Calculated properties

rMS-RPBEl gives Mg2PtRhCu4 (I4/mmm) a volume of 13 Å³/atom.

PET-MAD-S 1.6 (machine-learned potential) gives CaRaBaSeO6 (F-43m) a volume of 14 Å³/atom.

DFT-r2SCAN gives LaPtGe (Fdd2) a volume of 23 Å³/atom.

DFT-HSE06 gives Mn2InAl (P4/mmm) (remark: doubtful) a volume of 18 Å³/atom.

SevenNet-0 (machine-learned potential) gives LaZnAl intermetallic (Imm2) a volume of 23 Å³/atom.

MACE-MPA-0 (machine-learned potential) gives sodium magnesium tin selenide (Na2MgSnSe4) (I-4) (under an applied pressure of 2 GPa) a volume of 27 Å³/atom.

DFT-r2SCAN predicts that Li3Cl2At (Imm2) (+1.2% biaxial strain in the (001) plane) has a volume of 25 Å³/atom.

Experiment gives WRh3 (P63/mmc) a volume of 14.00 Å³/atom (diffraction). DFT-HSE06 gives WRh3 intermetallic (P63/mmc) a volume of 14 Å³/atom.

DFT-HSE06 predicts that Pt2NiGa (P4/mmm) has a volume of 14 Å³/atom.

DFT-HSE06 gives hafnium ruthenium titanium silicide (HfRuTiSi2) (I-4m2) a volume of 16 Å³/atom.

LAK gives Nb6VPt intermetallic (Pm-3) a volume of 18 Å³/atom.

rVV10 gives Sb4Se4Br3Cl (Cm) a volume of 30 Å³/atom.

PBEsol+U gives VZnAgSO3 (P1) a volume of 16 Å³/atom.

DFT-PBEsol predicts that Mg3BeSe2Te2 (Pmm2) has a volume of 27 Å³/atom.

DFT-r2SCAN predicts that dimagnesium tricarbide (C2/m) (biaxially strained by +1.5% in the (100) plane) has a volume of 11 Å³/atom.

PET-OMAD-S (machine-learned potential) predicts that cesium rubidium telluride (CsRbTe) (F-43m) has a volume of 53 Å³/atom.

Experiment gives AlCu (C2/m) a volume of 14.03 Å³/atom (diffraction). EAM (force field) gives AlCu intermetallic (Cmmm) a volume of 17 Å³/atom.

DFT-HSE06 predicts that Ti6IrBi intermetallic (Pm-3) (biaxially strained by +1.5% in the (001) plane) has a volume of 17 Å³/atom.

Experiment gives InCuS2 (I-42d) a volume of 21.20 Å³/atom (diffraction). DFT-HSE06 gives indium copper sulfide (InCuS2) (P3m1) a volume of 20 Å³/atom.

DFT (LDA) gives GaSeF (C2/m) a volume of 18 Å³/atom.

As measured, CaMg2Bi2 (P-3m1) has a volume of 29.57 Å³/atom (173 K, diffraction). vdW-DF3-opt2 predicts that CaMg2Bi2 intermetallic (P-3m1) has a volume of 30 Å³/atom.

When unstrained SiO2 (P3121) is measured, the volume is 12.56 Å³/atom (diffraction). non-SCC DFTB (tight binding) predicts that silicon dioxide (C2) (biaxially strained by -1.6% in the (010) plane) has a volume of 14 Å³/atom.

GFN1-xTB (tight binding) predicts that Ag2BeI2Br2 (Fmm2) has a volume of 33 Å³/atom.

In the lab, SiC (R3m) shows a volume of 10.33 Å³/atom (diffraction). GFN1-xTB (tight binding) gives carborundum (Pnnm) a volume of 12 Å³/atom.

optB88-vdW predicts that strontium silver rhodium hydride (SrAgRhH6) (F-43m) has a volume of 11 Å³/atom.

DFT-PBEsol gives tantalum vanadium nitride (Ta3V2N5) (P-6m2) a volume of 10 Å³/atom.

DFT-PBEsol predicts that Ti4W5 intermetallic (P-3m1) has a volume of 16 Å³/atom.

DFT-HSE06 predicts that Sn3Ge2SiN8 (R3m) (under an applied pressure of 1.5 GPa) has a volume of 11 Å³/atom.

DFT (LDA) predicts that LuAgF4 (P4/mmm) has a volume of 13 Å³/atom.

optB88-vdW gives HfIr intermetallic (P4/mmm) a volume of 17 Å³/atom.

WC predicts that AuGaSn intermetallic (F-43m) has a volume of 22 Å³/atom.

Experiment gives unstrained CdP2 (Pna21) a volume of 23.07 Å³/atom (diffraction). PET-OMat-S+D3(BJ) (machine-learned potential) predicts that alpha-cadmium diphosphide (-1% [010] uniaxial strain) has a volume of 23 Å³/atom.